BeCN$_{2}$ (space group #119), under 10 GPa by r2SCAN -> computed electronic band gap 3.90 eV
WCo$_{2}$B$_{4}$ (space group #71) by r²SCAN+rVV10 -> V/N 8.1 A^3/atom
CaMgIn (space group #129), under 1 GPa by r²SCAN+SOC -> density of states N(E) averaged over approximately E$_{F}$ ± 0.2 eV 0.394 states/eV per atom
Nb$_{4}$W$_{3}$Al (space group #47) by PBEsol -> resistivity ρ at 300 K 17.7 μΩ cm
Ba$_{2}$RuInO$_{6}$ (space group #225) by PBEsol (remark: not the ground state) -> Hill-averaged Poisson ratio 0.276, polycrystalline longitudinal sound velocity 6.068 km s⁻¹, shear sound speed (polycrystalline) 3.375 km s⁻¹, θ$_{D}$ from elastic constants 468.2 K
SiO$_{2}$ (space group #40) by r2SCAN (remark: without LO-TO splitting) -> maximum zone-center phonon frequency (no LO-TO splitting) 1217 cm^-1; vs measured: SiO2 (P42/mnm): highest zone-centre phonon = 966.2 cm⁻¹ (Raman)
Ba$_{2}$CoAuN (space group #123), under 4.5 GPa by r2SCAN -> relative volume variation -6.012 %
ScIrCu (space group #63) by HSE06 -> computed electronic band gap 0.00 eV
PbCdSSe (space group #156) by r²SCANh -> computed electronic band gap 2.18 eV
PbZnSn$_{2}$Se$_{4}$ (space group #12) by vdW-DF3-opt2 -> computed electronic band gap 0.00 eV
BaCaBiPO6 (space group R3) by HSE06 -> computed smallest valence-to-conduction band gap at the same k-point 4.425 eV, hole conductivity effective mass (directional harmonic mean) 1.328 mₑ
Ba2YAuO6 (space group Fm-3m) by PBEsol -> lowest zone-center optical phonon frequency (negative if imaginary) 27.43 cm^-1, average electronic part of the relative permittivity 5.685, orientation-averaged phonon thermal conductivity at 300 K 3.865 W m-1 K-1, directionally averaged lattice thermal conductivity at 300 K without isotope scattering 3.875 W m-1 K-1, n$_{∞}$ (orientational average) 2.384, birefringence n$_{∥}$ − n$_{⊥}$ relative to the optic axis 0.000
HP1-SiS2 (space group P21/c) by LDA -> V/N 21.5 A^3/atom; vs measured: SiS2 (I-42d): volume = 21.34 Å³/atom (diffraction)
TlSbF$_{4}$ (space group #5), -2% biaxial strain parallel to (001) by PBEsol (remark: doubtful: it relaxed to a cell whose proportions differ from the given one's by over 8%) -> V/N 19.1 A^3/atom; vs measured: unstrained TlSbF4 (P21/c): volume = 18.04 Å³/atom (diffraction)
Ti$_{2}$GaN (space group #166) by PBEsol -> lowest zone-center optical phonon frequency (negative if imaginary) 133.1 cm^-1, phonon-limited in-plane resistivity ρ$_{ab}$ at 300 K 21.88 μΩ cm, phonon contribution to the c-axis resistivity at 300 K 21.49 μΩ cm, electron-phonon coupling constant λ 0.277, average distance an electron travels between collisions at 300 K 8.484 nm
TaNi5 (space group Cmmm) by rev-vdW-DF2 -> V/N 11.7 A^3/atom
Ga$_{2}$Te$_{5}$ (space group #87), +2.4% uniaxial strain parallel to [001] by PBEsol -> V/N 30.6 A^3/atom
Al$_{5}$P$_{2}$As$_{2}$Sb (space group #160) by r2SCAN -> formation energy from the elements -0.56 eV per atom
Cs$_{2}$Hg$_{3}$Zr$_{2}$S$_{8}$ (space group #2) by r2SCAN -> V/N 30.3 A^3/atom
Ba2SrTi3O9 (space group P3m1) by OFR2 -> V/N 12.4 A^3/atom
Ba2SnO4 (space group Pbam) by HSE12 (remark: without LO-TO splitting) -> maximum zone-center phonon frequency (no LO-TO splitting) 605 cm^-1
LiPdP (space group F-43m) by rMS-RPBEl -> V/N 14.9 A^3/atom
In$_{2}$CN$_{2}$O$_{2}$ (space group #194) by revTPSS (remark: doubtful: it includes the strain energy of another functional's geometry) -> formation energy from the elements -0.66 eV per atom
ordered CuS$_{0.5}$Te$_{0.5}$ (space group #122) by r2SCAN -> V/N 20.7 A^3/atom